Benchmark for C3H10CdNO7P (Cc)

Volume. Calculations give 8.62 Å³/atom with r²SCAN+rVV10. Experiment gives 8.83 Å³/atom (153 K, diffraction).